Q: What does AM05 give for a neutral S-on-Sn antisite in a sheet of SnS2 (36-atom cell, Sn-rich)?
A: The formation energy is 3.1 eV.

Q: What does DFT (PBE) give for the (10-10) surface of K2TiF6 in P-3m1 (10.1 Å film)?
A: The surface energy is 0.2 J m-2.

Task: estimate the PBEsol+U result for F_O (site 2 of 6) in Pb₃ZrTi₂O₉ in No. 25 (1 in 18) (remark: doubtful).
Answer: cell spin magnetic moment 0.377 Bohr magnetons and largest local spin magnetic moment μ_spin 0.187 Bohr magnetons

Task: estimate the DFT (PBE) result for ordered Mg₀.₂₅Zn₀.₇₅O in No. 8.
Answer: V/N 12 Å^3/atom

Task: estimate the r2SCAN+SOC result for a neutral Ar interstitial in Zn4Se2TeS in I-42m (32-atom cell, from the pure elements) (remark: doubtful: it includes the strain energy of another functional's geometry).
Answer: formation energy 3.9 eV

Q: What does DFT (PBE) give for a (100)-oriented LaNi₂B₂C surface in No. 139 (5.7 Å film)?
A: The vacuum work function is 3.8 eV.

Task: estimate the DFT (PBEsol) result for the (110) surface of CaHF in F-43m (11.5 Å film).
Answer: surface energy 0.6 J m-2

Experimentally, Ti (P63/mmc) has a work function of 4.33 eV (clean surface in vacuum).
Task: estimate the DFT (PBEsol) result for the (110) surface of Ti in Fm-3m (22.9 Å film).
Answer: vacuum work function 3.4 eV

Task: estimate the DFT (PBE) result for the (11-20) surface of CdSnTe2 in R-3m (4.4 Å film).
Answer: surface energy 0.1 J m-2

Q: What does PBEsol+D3(BJ) give for ordered Mg₀.₇₅Zn₀.₂₅O in No. 215?
A: The bulk modulus is 132 GPa.

Q: What does PBE0@PBE give for the (100) surface of SnGeO4 in P-421m (6.9 Å film)?
A: The theoretical E_g (direct) is 4.106 eV.

Q: What does PBE+D3(BJ) give for ordered Cd₀.₇₅Zn₀.₂₅Te₀.₇₅Se₀.₂₅ in No. 160?
A: The harmonic mean of the directional hole effective masses is 0.181 mₑ.

Q: What does DFT (PBE) give for a (010)-oriented ordered Sn₀.₅Ge₀.₅N surface in No. 46 (3.9 Å film)?
A: The EA is 4.0 eV.

Measurements on WS2 (P63/mmc) find an optical gap of 1.98 eV (nanostructure, 1 layer, room-temperature photoluminescence).
Q: What does HSE06@PBE give for a two-dimensional (2D) nanosheet of 2H-WS₂ in No. 194 (1 layer)?
A: The theoretical energy gap is 2.4 eV.

Task: estimate the DFT (PBE) result for a two-dimensional (2D) nanosheet of 2H-WTe₂ (1 layer).
Answer: ionization energy 4.7 eV

Q: What does SCAN give for a (112̄0)-oriented Ga₂AlAs₃ surface in No. 156 (8.1 Å film) (remark: doubtful: it includes the strain energy of another functional's geometry)?
A: The surface energy is 0.8 J m-2.

Task: estimate the DFT (PBE) result for the (100) surface of Hf2GeSi3 in C2 (6.6 Å film).
Answer: density of states N(E) averaged over approximately E_F ± 0.2 eV 0.522 states/eV per atom

Task: estimate the SCAN result for PbSnTe2 in R-3m (remark: doubtful: it includes the strain energy of another functional's geometry).
Answer: enthalpy of formation -0.3 eV atom⁻¹

Task: estimate the DFT (PBE) result for Ga_Ti in TiO₂ in No. 227 (1 in 8).
Answer: cell spin magnetic moment 0.993 Bohr magnetons and largest local spin magnetic moment μ_spin 0.111 Bohr magnetons

When bulk InGaO3 (β-Ga2O3 type, C2/m) is measured, the band gap is 3.3 eV (approximate).
Task: estimate the DFT (PBE) result for a (0001)-oriented InGaO₃ surface in No. 148 (19.1 Å film).
Answer: theoretical E_g (direct) 1.574 eV

Q: What does MACE-MPA-0 (machine-learned potential) give for In₂SiGeO₇ in No. 8?
A: The V/N is 13 Å^3/atom.

Task: estimate the DFT (PBE) result for a (110)-oriented zinc-blende SnC surface (5.4 Å film, hydrogen-capped).
Answer: ionization energy 4.7 eV

In experiments on AuSb2 (Pa-3), the volume is 24.60 Å³/atom (diffraction).
Task: estimate the DFT (PBE) result for AuSb2 in Pa-3.
Answer: V/N 26 Å^3/atom

Task: estimate the DFT (PBEsol) result for RuCoIrNiSi₈ in No. 10.
Answer: V/N 14 Å^3/atom